First-principles data

* Ni2CoMo2Si4 [P3m1, #156]: PET-OMat-S (machine-learned potential) bulk modulus B 171 GPa
* Li9NO3 [Pm-3m, #221]: PBEsol bulk modulus B 74 GPa
* Pt4Fe3Si [I4/mmm, #139]: PBEsol bulk modulus B 230 GPa
* MnCo2Mg3 [P4/mmm]: PBEsol bulk modulus B 85 GPa
* W5TaNi2 [P-4m2]: EAM (force field) bulk modulus B 230 GPa
* CrNa3O4 [I-42m, #121]: SevenNet-0 (machine-learned potential) bulk modulus B 37 GPa
* ZnSnS2 [P-3m1, #164]: PET-OMat-S (machine-learned potential) bulk modulus B 64 GPa
* Sc5Hf3As8 [R-3m]: SevenNet-l3i5 (machine-learned potential) bulk modulus B 92 GPa
* Bi2AuCuSr4 [P4/mmm, #123]: optB88-vdW bulk modulus B 37 GPa
* Ti2Si [I4/mcm]: r²SCAN bulk modulus B 149 GPa
* Ni2PdCo3 [P2/m, #10]: r²SCAN bulk modulus B 209 GPa
* Sc2TlRbTe4 [P-6m2, #187]: HSE06 bulk modulus B 33 GPa
* Hf2SiGeO8 [I-4m2, #119]: PBEsol bulk modulus B 225 GPa
* cubic perovskite OsKO3: r²SCAN bulk modulus B 219 GPa
* Cd2MgSSe2 [Cm, #8]: r²SCAN bulk modulus B 54 GPa
* WBaO4 [I41/amd, #141]: r²SCAN bulk modulus B 58 GPa [measured: WBaO4 (scheelite, I41/a): bulk modulus = 57 GPa (powder x-ray diffraction under pressure)]